Calculated properties

Formula & Space group & Functional & Shear modulus G [GPa] & Modulus of elasticity [GPa] & lab value \\
\hline
TaZr$_3$LiN$_6$ & C2 & r2SCAN & 76 & 202 & - \\
YNb3S6 & P6322 & r2SCAN+rVV10 & 59 & 145 & - \\
CdBi$_2$Te$_4$ & R$\bar{3}$m & r2SCAN+rVV10 & 17 & 43 & - \\
CoPN$_2$ & Fdd2 & r2SCAN & 100 & 262 & - \\
MoNb$_2$Se & P4/nmm & PBEsol & 49 & 124 & - \\
KIr4O8 & I4/m & PBEsol & 33 & 91 & - \\
Sc4ZrP5 & P63/mmc & r2SCAN & 72 & 176 & - \\
BeAu$_2$ & Pnnm & r2SCAN & 39 & 106 & - \\
Cr$_2$P$_2$O$_7$ & C2/c & r2SCAN+U & 41 & 107 & - \\
Sc$_2$AuLaTe$_6$ & Cmc2$_1$ & r2SCAN & 15 & 38 & - \\
TlHf$_3$C$_2$ & P6$_3$/mmc & PBEsol & 110 & 268 & - \\
Ga$_4$BeNiNa$_2$As$_3$ & R3m & PBEsol & 33 & 82 & - \\
Ni$_6$CoMn & Fm$\bar{3}$m & r2SCAN & 102 & 261 & - \\
Sc2Si4O11 & C2/c & r2SCAN & 66 & 163 & - \\
Sn$_4$Pd & Ccce & r2SCAN & 26 & 68 & - \\
PbHfB$_2$O$_6$ & R$\bar{3}$ & r2SCAN & 50 & 130 & - \\
SiO2 & Pm & r2SCAN & 29 & 62 & SiO2 (amorphous, fused quartz): shear modulus = 31.2 GPa (298 K), Young's modulus = 70 GPa \\
NOF$_6$B & P1 & r2SCAN+rVV10 & 8 & 21 & - \\
CdSb$_2$ & I4$_1$22 & r2SCAN+rVV10 & 16 & 42 & - \\
TiHfO$_4$ & P2/c & r2SCAN & 68 & 179 & - \\
Ni$_3$GeTe$_2$ & P6$_3$/mmc & r2SCAN+rVV10 & 23 & 61 & - \\
Ga$_2$Sc & Imma & r2SCAN & 56 & 139 & - \\
Ga$_2$SrBa$_4$Li$_2$P$_4$H$_2$S$_2$ & Pc & r2SCAN & 30 & 74 & - \\
AlCd$_2$CuTe$_4$ & I$\bar{4}$2m & r2SCAN+rVV10 & 18 & 49 & - \\
Ag2SiO3 & P21/c & r2SCAN & 17 & 47 & - \\
Al$_5$IrCo$_3$Fe$_4$Si$_3$ & R3m & PBEsol & 142 & 352 & - \\
BeMg$_2$N$_2$ & R$\bar{3}$m & r2SCAN & 48 & 125 & - \\
beta-Ga2O3 & C2/m & r2SCAN & 80 & 208 & shear modulus = 88 GPa (β, Voigt average from measured single-crystal stiffnesses), Young's modulus = 261 GPa (β, single crystal, thin suspended crystal, nanomechanical resonator) \\
CuO & P$\bar{1}$ & r2SCAN+U & 51 & 135 & CuO (C2/c): shear modulus = 47 GPa (polycrystal, measured elastic data extrapolated to full density), Young's modulus = 125 GPa (polycrystal, measured elastic data extrapolated to full density) \\
MgSi$_9$C$_9$ & P3m1 & PBEsol & 169 & 396 & - \\
Ge$_7$Si & P$\bar{4}$3m & r2SCAN & 57 & 137 & - \\
γ-MnS & P63mc & r2SCAN+rVV10 & 17 & 45 & - \\